Calculated properties

compound  symmetry  system  measured  theory  remark  average volume per atom [Å³ per atom]
tetragonal Pt₅InGe  P4/mmm, no. 123  -  -  PBEsol  -  16.1
orthorhombic plumbous bromide  -  -  volume 30.34 Å³/atom (diffraction)  PBEsol  -  29.8
In2AlGa3P6  P1  -  -  r²SCAN  -  22.0
B2NP  Pmn21  at 12 GPa  -  PBEsol+D3(BJ)  -  8.1
half-Heusler LiZnAs  F-43m  at 3 GPa  -  PBEsol+D3(BJ)  -  15.7
WNbMo3  R3m  -  -  HSE06  -  15.9
orthorhombic Hf₃Pd₃Cu₂AuIn₃  Imm2, no. 44  -  -  vdW-DF2  -  19.2
TaW5  Cmmm  at 1.5 GPa  -  HSE06  -  16.0
BiGa2Al3As6  P3m1  -  -  HISS  -  24.4
CaInVF6  P312  -2.25% uniaxial strain along [0001]  -  PET-OMat-S (machine-learned potential)  -  18.3
tetragonal YLuCuO₂  I4mm, no. 107  -  -  HSE06  -  17.3
tetragonal TaMoN  P4/nmm, no. 129  -  volume 12.34 Å³/atom (diffraction)  LDA  -  11.9
NbSe2Br2  C2/m  -  volume 25.58 Å³/atom (293 K, diffraction)  rev-vdW-DF2  -  26.1
rhombohedral In₃Al₂As₅  R3m, no. 160  at a pressure of 1 GPa  -  SCAN+rVV10  -  25.4
K2MgCdP2  P-4m2  -  -  r²SCAN  -  25.3
triclinic BiP₃O₄F₄  P1, no. 1  -  -  rVV10  -  15.7
hexagonal caesium iodide  P6₃/mmc, no. 194  -  CsI (Pm-3m): volume 47.62 Å³/atom (diffraction)  MS0  -  74.3
Hf2Ir  I4/mcm  -  -  PBEsol  -  19.4
tetragonal BaMnPF  P4/nmm, no. 129  -  volume 20.75 Å³/atom (293 K, diffraction)  PBEsol  -  18.1
tetragonal TaMo₈  I4/mmm, no. 139  -  -  HSE06  -  15.7
alpha-PbO2-type GeO2  Pbcn  -  GeO2 (P42/mnm): volume 9.23 Å³/atom (diffraction)  PET-MAD-S 1.6 (machine-learned potential)  -  9.1
Be2PbS3  P-3m1  -  -  r²SCAN  -  16.4
Zn5In2S8  I-4m2  -  -  PBEsol  -  21.1
Sc2GaAl  Pmma  -  -  SevenNet-0 (machine-learned potential)  doubtful: it relaxed to a cell whose proportions differ from the given one's by over 8%  19.2
orthorhombic CaZnSi  Cmcm, no. 63  -  -  PET-OMat-S (machine-learned potential)  -  21.1
monoclinic SrGe₄O₉  C2, no. 5  -  SrGe4O9 (P321): volume 12.60 Å³/atom (293 K, diffraction)  r2SCAN+rVV10  -  12.4
cubic Y₆SnSiC₂  Fm3̄m, no. 225  -  -  HISS  -  22.6
orthorhombic gallium orthoniobate  P2₁2₁2, no. 18  -  GaNbO4 (C2): volume 12.59 Å³/atom (diffraction)  LDA  -  10.6
trigonal PdNi₂InSb  P3m1, no. 156  at a pressure of 5 GPa  -  MACE-MPA-0 (machine-learned potential)  -  16.2
Sn2Ge3  Imm2  -  -  SOGGA11  -  27.5
monoclinic N₂SeS₂O₂  C2/c, no. 15  at a pressure of 1 GPa  -  HSE06+D3(BJ)  -  16.7
trigonal Cu₂In₂Sn  P3̄m1, no. 164  -  -  PET-MAD-S 1.6 (machine-learned potential)  -  19.9